Simulation summary

Compound & Space group & System & Theory & Remark & Theoretical band gap [eV] & measured \\
\hline
NaCN$_4$H$_3$O & Pmma & atomically thin sheet, 2-layer & r²SCAN+D3(BJ) & - & 5.00 & - \\
InSn$_3$Bi(001) & P2$_1$/m & 8.7 Å thick film & mBEEF & - & 0.00 & - \\
La$_2$SnO & - & (001)-cut slab, slab thickness of about 9 Å, indexed in the ordered cell, La atoms nearest the surface replaced with Lu & DFT-PBEsol & - & 0.00 & - \\
Ir4Co5 & I4/mmm & (110) surface, 11.0 Å film & r²SCAN+rVV10 & - & 0.00 & - \\
BaZn2AlSn & I4mm & (100) surface, 9.2 Å film & r²SCAN+D3(BJ)+SOC & - & 0.00 & - \\
Zr$_6$IrSb$_2$ & P$\bar{6}$2m & - & SCAN & - & 0.00 & - \\
MgCd2Hg2Se5 & I-4m2 & - & DFT-PBEsol & doubtful: the gap is so narrow that the bands may be crossed or inverted & 0.08 & - \\
ordered Mg$_{0.5}$Cd$_{0.5}$Se$_{0.5}$Te$_{0.5}$(010) & Cc & 8.8 Å thick film & DFT-PBEsol & - & 1.99 & - \\
CeRuSiH & P4/nmm & - & hybrid DFT (HSE06) & - & 0.00 & band gap 0 eV (a metal, no gap) \\
TiPd$_2$Sn & - & (110)-cut slab, ca. 9 Å thick, outermost palladium exchanged for nickel & hybrid DFT (HSE06) & - & 0.00 & - \\
Ru3Ir2NiAl2 & P4/mmm & (110) surface, 7.7 Å film & optB88-vdW & - & 0.00 & - \\
SrSiAs$_2$O$_8$ & - & (100)-cut slab, slab thickness of about 12 Å, indexed in the ordered cell, O atoms nearest the surface replaced with Se & DFT-PBEsol & - & 0.00 & - \\
CdHg2S3 & Imm2 & (100) surface, 8.3 Å film & hybrid DFT (HSE06) & - & 1.83 & - \\
Ba7Sb4O & C2/m & - & HISS+SOC & - & 1.65 & - \\
MnRh$_5$In$_4$(110) & P4/mmm & 8.9 Å thick film & HSE03 & - & 0.00 & - \\
Au$_8$CuIn$_2$ & Immm & - & hybrid DFT (HSE06) & - & 0.00 & - \\